Computed values

When Mn3P (I-4) (-1.6% uniaxial strain along [001]) is calculated with PBEsol+DMFT, the highest long-lived on-site d-electron moment in the paramagnetic (PM) phase is 0.777 μ_B, the largest equal-time local magnetic moment of any d shell is 2.143 μ_B and the mass enhancement m*/m is 1.807.

When CsRbHgTe (P4̄3m, No. 215) is calculated with DD-r2SCANH, the computed VBM–CBM gap is 3.00 eV.

We ran DFT (LDA) on K₂ZnSe₂ (Ibam, No. 72) and found that its computed VBM–CBM gap is 2.09 eV. Measurements on it find a band gap of 3.4 eV (powder, diffuse reflectance).

We ran WC on InGa₃P₂Sb₂ (Cmm2, No. 35) and found that its computed VBM–CBM gap is 0.00 eV.

When 6H-Ba₃SrTa₂O₉ (under 9 GPa pressure) is calculated with DFT-HSE06, the computed smallest direct gap is 5.768 eV.

When Ti₆Cr₅Al (Immm, No. 71) is calculated with DFT-PBEsol, the magnetic moment per atom is 0.32 μ_B/atom.

When tetragonal cesium superoxide (-1.2% (001) biaxial strain) is calculated with PET-OMat-S (machine-learned potential), the lowest zone-centre optic mode frequency (negative when imaginary) is 113.0 cm^-1.

We ran DFT (LDA) on AgIrS₂ (P3̄m1, No. 164) (remark: doubtful: it relaxed to a cell whose proportions differ from the given one's by over 8%) and found that its V/N is 16.5 Å^3/atom.

When Ta₇Ni (Pm3̄, No. 200) is calculated with DFT-r2SCAN, the K0 is 205 GPa.

When MgCdSi2As4 (I-4) is calculated with DFT-PBEsol, the hole eff. mass (directional harmonic avg.) is 0.198 m_0, the isotropic shear modulus μ (Hill approximation) is 29.56 GPa, the VRH-averaged elastic modulus E is 77.01 GPa, the elastic constant C11 is 98.57 GPa and the elastic constant C12 is 49.38 GPa.

When Hf₂NbCo₉ (R3̄m, No. 166) is calculated with PET-OMat-S (machine-learned potential), the lowest zone-centre optic mode frequency (negative when imaginary) is 87.22 cm^-1.

We ran DFT-r2SCAN on HfSn₂SiO₈ (Pmmn, No. 59) and found that its V/N is 11.0 Å^3/atom.

We ran DFT-r2SCAN on Cr₂ZnGa (I4/mmm, No. 139) (remark: doubtful: it includes the strain energy of another functional's geometry) and found that its formation energy from the elements is 0.13 eV/atom.

We ran DFT-r2SCAN on thallium hexafluoroantimonate (R3̄, No. 148) (remark: doubtful: two programs disagree under PBEsol) and found that its ν_VRH is 0.305.

When boron monoselenide (R3̄m, No. 166) (under 4 GPa pressure) is calculated with DFT (LDA), the computed VBM–CBM gap is 1.58 eV.

When ordered Sn₀.₂₅Ge₀.₇₅ (P4̄m2, No. 115) is calculated with GFN1-xTB (tight binding), the lowest zone-centre optic mode frequency (negative when imaginary) is 48.38 cm^-1.

When In₄SiS₄ (Cc, No. 9) (-2% [010] uniaxial strain) is calculated with DFT-PBEsol, the cell parameter a is 13.73 Å, the b lattice parameter is 10.63 Å, the c is 6.642 Å, the crystallographic density Dx is 4.663 g/cm^3, the average nearest-neighbour interatomic distance is 2.441 Å and the distance from indium to the closest atom in its first coordination shell is 2.746 Å.

When Mn₃Pt₅ (P4/mmm, No. 123) is calculated with r2SCAN+rVV10 (remark: not the ground state), the formation energy from the elements is -0.54 eV/atom.

We ran DFT-r2SCAN on scandium(III) sulfide (Fddd, No. 70) (-1.6% [001] uniaxial strain) (remark: doubtful) and found that its conduction-band effective mass is 0.47 m_0.

When stannite-type Cu₂ZnSiTe₄ (+0.8% (001) biaxial strain) is calculated with DFT-PBEsol, the elastic strain energy is 0.684 meV atom⁻¹ and the half-trace of the in-plane stress tensor (compression negative) is 0.556 GPa.

We ran HISS on SrLaRu₂Ge₂ (P4mm, No. 99) (shear strain of +6.75% between the [100] and [001] directions) and found that its computed VBM–CBM gap is 0.00 eV.

When davemaoite (calcium metasilicate) (Pm3̄m, No. 221) is calculated with GAM, the computed VBM–CBM gap is 3.48 eV.

When Li₂CdSiS₂Te₂ (C2, No. 5) is calculated with SG4, the lowest zone-centre optic mode frequency (negative when imaginary) is 50.65 cm^-1.

When SrCuSCl (P4/nmm, No. 129) is calculated with DFT-PBEsol (remark: doubtful), the average electronic part of the relative permittivity is 6.471 and the orientationally averaged refractive index in the long-wavelength limit is 2.544.